First-principles data

NaSbTe₂ (#166), (11-20) facet, 10.9 Å thick film | DFT (LDA) | calculated direct band gap 0.482 eV; vs experimental value: bulk NaSbTe2 (alloy, Fm-3m): band gap = 0.47 eV
hexagonal diamond Si (P63/mmc), (10-10) surface, 6.6 Å film, hydrogen-capped | HSEsol | IP 5.13 eV
TiZrSi₂ (#26), (010) facet, 10.4 Å thick film | optB88-vdW (remark: doubtful: it includes the strain energy of another functional's geometry) | E_surf 2.39 J/m²
dinickel silicide (#62), neutral Si-on-Ni antisite defect (site 1 of 2), 24-atom supercell, Ni-rich conditions | MS2 (remark: doubtful: it includes the strain energy of another functional's geometry) | ΔE_f 3.05 eV
HfScN2 (P4/mmm) | DFT (LDA) | volume per atom 11.0 Å^3/atom
ThTe2I2 (C2/m), sheet, 1 layer | hybrid DFT (HSE06) | E_vac − E_CBM 3.76 eV
GeSc2Se2Te2 (Imm2), (100) surface, 8.4 Å film | DFT-PBEsol | calculated energy band gap 0.40 eV
GaInSe₂ (#164), atomically thin sheet, 1 monolayer | DFT (LDA) | cleavage energy 0.15 J/m²
SnGe7C4 (Cm) | DFT-PBEsol | electronic DOS in a window of about ±0.4 eV centered on the Fermi energy 0.146 states/eV per atom
ReMoS₂Te₂ (#44), (110) facet, 10.1 Å thick film | DFT-PBEsol | mean nearest-neighbor separation 2.450 Å | separation of the film's two opposite outermost atomic planes 9.137 Å | minimum atomic pair distance r_min 2.272 Å
HZO (#88), (110) facet, 5.4 Å thick film | DFT-PBEsol | E_surf 1.77 J/m²
ScAlN2 (P4/mmm) | DFT-PBE | highest Γ-point phonon frequency of the simulation cell 618.5 1/cm | mixing energy relative to ScN and AlN in the Fm-3m structure 172.7 meV/atom